Calculated properties

Within SCC-DFTB (tight binding), C [Fd-3m, #227] (-1.2% uniaxial strain parallel to [111]) is found to have an E(ε) − E(0) of 3.573 meV per atom and a σ_uniaxial (tensile > 0) of -17.18 GPa.
RhTa5 [P4/mmm, #123] (+2% (001) biaxial strain) was studied in PBEsol, where its lowest zone-center optical phonon frequency (negative if imaginary) equals 67.89 cm⁻¹.
Within HSE06, ZnNiPtLa [R3m, #160] (remark: doubtful: differences from other cells or methods may come from unequal k-meshes, smearings or other settings; without LO-TO splitting) is found to have a highest optical phonon frequency at Γ of 216 cm⁻¹.
VRbOBr4 [C2, #5] was studied in r2SCAN, where its E_form equals -1.62 eV/atom.
Ta2SrO6 [P4/mmm, #123] was studied in r2SCAN (remark: doubtful: two programs disagree under PBEsol), where its static relative permittivity equals 97.9. Experimentally, Ta2SrO6 (phase not stated) has a static permittivity of 110.
alpha-WO3 [P4/ncc, #130] (-3% uniaxial strain parallel to [110]) was studied in PBEsol, where its average volume per atom equals 13.1 Å3/atom. Measurements on unstrained WO3 (P4/ncc) find a volume of 13.74 Å³/atom (diffraction).
Within MACE-MPA-0 (machine-learned potential), BiSnIn2Cu [P3m1, #156] is found to have a G_Hill of 11.64 GPa, a modulus of elasticity (Hill average) of 31.95 GPa, an elastic modulus C11 of 52.73 GPa, an elastic modulus C12 of 34.80 GPa, an elastic modulus C13 of 35.41 GPa and an elastic modulus C33 of 58.64 GPa.
Within TASK, B3As2Sb [Imm2] (-2.4% biaxial strain in the (010) plane) is found to have a theoretical direct band gap of 1.409 eV.
Co2YGeAs [Fmm2, #42] was studied in HSE06, where its density of states within about 0.4 eV of the Fermi energy equals 0.332 states/eV per atom, its electron spin polarization in an energy window around EF equals -11.31 % and its maximum spin magnetic moment on a single atom equals 1.128 Bohr magnetons.
BaAg4Sb2 [R-3m] (on the lattice of SrAg4Sb2) was studied in MACE-MPA-0 (machine-learned potential), where its lowest zone-center optical phonon frequency (negative if imaginary) equals 40.99 cm⁻¹.
Within HSE12s, Ga6AuLa [P4/mmm, #123] (P = 15 GPa) (remark: without LO-TO splitting) is found to have a highest optical phonon frequency at Γ of 312 cm⁻¹.
Zn2Ir4TaHf [P4/mmm, #123] was studied in r2SCAN, where its D_calc equals 17.23 g/cm^3, its mean distance to the closest neighbouring atom equals 2.696 Å, its cell parameter a equals 4.186 Å, its unit-cell parameter c equals 6.923 Å and its mean Ta-site bond distance (CN = 8) equals 2.676 Å.
NaRuPb2O6 [R3] was studied in rev-vdW-DF2+U, where its magnetization M equals 0.11 Bohr magnetons per atom.
Within PBEsol, Cu2CaBaSi2 [P-3m1, #164] is found to have a density of states within about 0.2 eV of the Fermi energy of 0.685 states/eV per atom, a G_Hill of 28.69 GPa, a modulus of elasticity (Hill average) of 74.66 GPa, an elastic modulus C11 of 113.3 GPa, an elastic modulus C12 of 60.76 GPa and an elastic modulus C13 of 38.88 GPa.
Within mBJ, γ-TeO2 [P212121, #19] (shear strain of +3% between the [010] and [001] directions) is found to have a theoretical direct band gap of 4.154 eV. Experiment gives unstrained TeO2 (alpha-TeO2 (paratellurite), P41212) a smallest direct gap of 3.79 eV (powder, diffuse reflectance spectroscopy).
Within WC, LiSc2TaO6 [R3] (+0.75% biaxial strain in the (0001) plane) is found to have a theoretical direct band gap of 4.176 eV.
La5YAu4Cd2 [I4mm] was studied in MACE-MPA-0 (machine-learned potential) (remark: without LO-TO splitting), where its highest optical phonon frequency at Γ equals 117 cm⁻¹.
Within PBEsol, TiPSe [Immm, #71] is found to have a K0 of 125 GPa.
wolframite-type TaScO4 (+2% uniaxial deformation along [100], cell otherwise fixed) was studied in PBEsol, where its lowest zone-center optical phonon frequency (negative if imaginary) equals 109.3 cm⁻¹, its average ε∞ equals 5.109 and its directionally averaged long-wavelength refractive index equals 2.260.
Within r2SCAN, CuPd2Fe [P4/mmm, #123] (+0.75% uniaxial strain parallel to [001]) is found to have a lowest zone-center optical phonon frequency (negative if imaginary) of 102.5 cm⁻¹.
Within r2SCAN, PbSnGeCSi8 [P1, #1] is found to have an average volume per atom of 20.6 Å3/atom.
Within PBEsol, InAgI4 [I-4, #82] is found to have a direction-averaged hole mass mh (harmonic mean) of 0.696 mₑ, a G_Hill of 4.65 GPa, a modulus of elasticity (Hill average) of 11.54 GPa, an elastic modulus C11 of 10.45 GPa and an elastic modulus C12 of 3.77 GPa.
W2S3Se [P3m1, #156] was studied in HSE06+D3(BJ), where its theoretical band gap Eg equals 1.49 eV.
Ga2CuLiSe4 [I-4, #82] (+1.5% uniaxial deformation along [110], cell otherwise fixed) was studied in PBEsol, where its lowest zone-center optical phonon frequency (negative if imaginary) equals 63.73 cm⁻¹.
SnGaMn [I4mm, #107] was studied in HSE06 (remark: not the ground state), where its theoretical band gap Eg equals 0.00 eV.
Within r²SCAN+D3(BJ), Sc2AsPSe8 [P1] (remark: doubtful) is found to have a direction-averaged hole mass mh (harmonic mean) of 0.603 mₑ.
Within PBEsol, IrGa2 [Immm] (on the lattice of IrAl2) is found to have a λe-ph of 0.555 and a mean free path le of conduction electrons at 300 K of 7.644 nm.
Within PBEsol, Zr2HfLuN [P4/mmm, #123] is found to have a lowest zone-center optical phonon frequency (negative if imaginary) of 114.8 cm⁻¹.
Ga2SbSe [P4/mmm] was studied in LDA (remark: without LO-TO splitting), where its highest optical phonon frequency at Γ equals 197 cm⁻¹.
Within HSE06, Al2Ga2N3P [P3m1, #156] is found to have a lowest zone-center optical phonon frequency (negative if imaginary) of 77.07 cm⁻¹.
Within LDA, bromellite (BeO) (-2% (10-10) biaxial strain) is found to have an average volume per atom of 6.5 Å3/atom. Experimentally, unstrained BeO (P63mc) has a volume of 6.90 Å³/atom (diffraction).
ScK2CsP2O8 [P-3m1, #164] was studied in HSE06, where its E_form equals -2.67 eV/atom.